According to PBEsol, L12 LuGa$_3$ has a calculated band gap of 0.0 eV. In the lab, it shows a band gap of 0 eV (a metal, no gap).

At the LDA level, BaSrHfZrO6 (F-43m) (+2% biaxial strain in the (001) plane) shows a calculated band gap of 3.1 eV.

According to HSE06@PBE, a sheet of Ge$_4$NBr$_4$Cl has a calculated band gap of 3.0 eV.

At the HSE06 level, SiSn (P6$_3$mc, No. 186) shows a calculated band gap of 0.8 eV.

According to GFN1-xTB (tight binding), Ge$_3$Si (P3m1, No. 156) (applied [0001]–[11$\bar{2}$0] shear of +4.5%) (remark: doubtful: so small a gap may close between the k-points) has a calculated band gap of 0.1 eV.

At the GFN1-xTB (tight binding) level, 2H-WSe$_2$ (+1.5% (0001) biaxial strain, out-of-plane dimension fixed) shows a calculated band gap of 1.4 eV. When unstrained WSe2 (2H, P63/mmc) is measured, the band gap is 1.2 eV.

At the SCAN level, Sr$_2$TiMnO$_6$ (P4/mmm, No. 123) (+0.8% (001) biaxial strain) (remark: not the ground state; doubtful: so small a gap may close between the k-points) shows a calculated band gap of 0.1 eV.

According to WC, gamma′-Fe4C (Pm-3m) (spins ferromagnetic) has a calculated band gap of 0.0 eV.

At the GW (G₀W₀@LDA) level, cubic SrTiO3 (Pm-3m) (+1% biaxial strain in the (001) plane) shows a calculated band gap of 3.3 eV. Experiment gives unstrained SrTiO3 (Pm-3m) a band gap of 3.2 eV (298 K).

According to PBE, LaOI (P4/nmm) has a calculated band gap of 3.3 eV. Experimentally, it has a band gap of 4.82 eV (powder, diffuse reflectance).

At the HSE06@PBE level, a sheet of CdInAlSe$_4$ shows a calculated band gap of 1.2 eV.

According to PBEsol, Ag$_2$TaNbO$_6$ (R3, No. 146) (+2% (0001) biaxial strain) has a calculated band gap of 2.0 eV.